Computed values

- UNbO4(OH)2 (Cm): r²SCAN+rVV10 density 5.64 g/cm³, energy above competing phases 39 meV/atom, cohesive energy 6.00 eV/atom
- sphalerite ZnSe: G0W0 from r²SCAN, before the exciton calculated band gap by G0W0, before the exciton 2.77 eV
- LuIrS (F-43m): vdW-DF3-opt2 energy of formation -0.64 eV/atom
- hP16-WB3: DFT-PBE volume 9.2 Å³/atom
- Sc3Tl (P63/mmc): a learned potential, on a structure that the potential relaxed and DFT didn't volume by a learned potential, on a structure that it relaxed and DFT didn't 22.77 Å³ per atom, formation energy by a learned potential, on a structure that it relaxed and DFT didn't -0.272 eV per atom, energy above rivals by a learned potential, on a structure that it relaxed and DFT didn't 12 meV per atom
- Y3GaO6 (Cmc2_1): DFT-HSE06 calculated least direct gap 5.61 eV, density 5.44 g/cm³, energy above competing phases 6 meV/atom; vs experiment: band gap 5.49 eV (powder, UV-visible absorption)
- CuInGeS4 (Imma): r²SCAN+rVV10 energy of formation -0.49 eV/atom
- orthorhombic perovskite CaTiO3: DFT-r2SCAN calculated least direct gap 2.83 eV; vs experiment: smallest direct gap 3.5 eV (orthorhombic perovskite, Gamma-Gamma, approximate)
- Sr2CrNbO6 (I4/m): DFT-r2SCAN energy to give off O2 9.34 eV per molecule, mass that the first step gives off as O2 5.8 %
- CaCN2 (P3_121): DFT-HSE06 calculated least direct gap 5.82 eV
- CaMn2Cl6 (Pnnm): r²SCAN+U net moment 0.00 μB/atom
- full-Heusler Co2FeGe: DFT-r2SCAN net moment 1.50 μB/atom; vs experiment: saturation moment per atom 1.427 μB (polycrystal, 1.8 K, VSM)
- Li5Be2Cd3P5 (C2): DFT-HSE06 calculated least direct gap 2.39 eV
- Ni3Be5Si (P3m1): DFT-PBE density 4.98 g/cm³, energy above competing phases 50 meV/atom, cohesive energy 4.50 eV/atom, states at Fermi level 0.35 per eV per atom
- La2Au2Pb (P4/mbm): DFT-PBE net moment 0.00 μB/atom
- Ta5Ga3 (I4/mcm): DFT-r2SCAN density 13.94 g/cm³, energy above competing phases 12 meV/atom, cohesive energy 6.37 eV/atom, states at Fermi level 0.54 per eV per atom
- Mg3Mn2VO6 (C2), element: V: PBEsol+U+V (U and V by linear response) largest moment of an atom by PBEsol+U+V 4.21 μB
- SnH4 (I-43m): DFT-HSE06 calculated least direct gap 6.89 eV
- Mn3TeI4 (R3m): r²SCAN+U+rVV10 magnetisation with spins free to turn 0.00 T, net moment per magnetic atom with spins free to turn 0.00 μB
- BaPdP2 (Cmcm): DFT-PBEsol volume 27.8 Å³/atom
- Rb2AgInBr6 (Pmc21): DFT-HSE06 calculated least direct gap 2.02 eV
- CsMgBr3 (P6_3/mmc): r²SCAN+rVV10 volume 31.8 Å³/atom
- La2NiCuZn2 (Pmc2_1): DFT-PBE energy of formation -0.34 eV/atom
- Ti4Ni2Tl (I4/mmm): r²SCAN+rVV10 bulk modulus 133 GPa, shear modulus 55 GPa, Young's modulus 144 GPa
- UO3 (Fm-3m): DFT-r2SCAN energy of formation -2.52 eV/atom; vs experiment: UO3 (γ): formation enthalpy -1223.8 kJ/mol (298.15 K)
- rock-salt SrS (Fm-3m): DFT-HSE06 calculated least direct gap 3.99 eV; vs experiment: smallest direct gap 4.83 eV (NaCl type, single crystal, 2 K, direct gap at X point)
- CsSn2Cl5 (I4/mcm): HSEsol energy of formation -1.37 eV/atom
- Pb2FeNbO6 (Amm2): r²SCAN+U calculated band gap 2.13 eV; vs experiment: PbFe0.5Nb0.5O3 (perovskite, Cm): band gap 2.67 eV (ceramic)
- Pd3Ga (Pnma): DFT-PBE energy of formation -0.48 eV/atom
- NiAs-type MgS (P63/mmc): DFT-r2SCAN shear modulus 26 GPa, Young's modulus 70 GPa
- MgFe2F7 (P-1): r²SCAN+U net moment 0.40 μB/atom
- T-YTaO4 (I41/a): r²SCANh net moment 0.00 μB/atom